Calculations on antimonyl bromide [P4/nmm] with LDA (VWN) yield a calculated energy gap of 1.55 eV.

Calculations on Pd6S [R-3m] with rev-vdW-DF2 yield a calculated energy gap of 0.00 eV.

Calculations on Hf4NiGa [P4/mcc] with DFT (PBEsol) yield a calculated energy gap of 0.00 eV.

With hybrid DFT (HSE06), we obtain for Pb2SeTe [Pmn21] a calculated energy gap of 0.91 eV. When PbSe0.5Te0.5 (alloy, Fm-3m) is measured, the band gap is 0.3 eV (300 K, optical gap).

Calculations on Mg4Ge3Se5Te2 [R3m] with SCAN0 yield a calculated energy gap of 1.68 eV.

With RS-DDH, we obtain for krypton [P63/mmc] a calculated energy gap of 11.95 eV. As measured, Kr (solid, Fm-3m) has a band gap of 11.61 eV.

Calculations on Ga3Al4As6Sb [Imm2] with DFT (PBEsol) yield a calculated energy gap of 0.70 eV.

With TPSSh, we obtain for Ag2GeS2Te [Cmc21] a calculated energy gap of 1.26 eV.

Calculations on CdZn4Se4Te [R3m] (under biaxial strain of +2% in the (0001) plane, other dimensions fixed) with hybrid DFT (HSE06) yield a calculated energy gap of 0.72 eV.

Calculations on Cu2ZnSiS2Se2 [Fmm2] (pressure: 8 GPa) with DFT (LDA) yield a calculated energy gap of 1.29 eV.

Calculations on Mo2WPt6Cu3 [Cmmm] (+2% biaxial strain in the (001) plane, other dimensions held) with HISS yield a calculated energy gap of 0.00 eV.

Calculations on C7H9NO2S [P1] (under biaxial strain of +1.5% in the (100) plane, other dimensions fixed) with vdW-DF2 yield a calculated energy gap of 4.06 eV.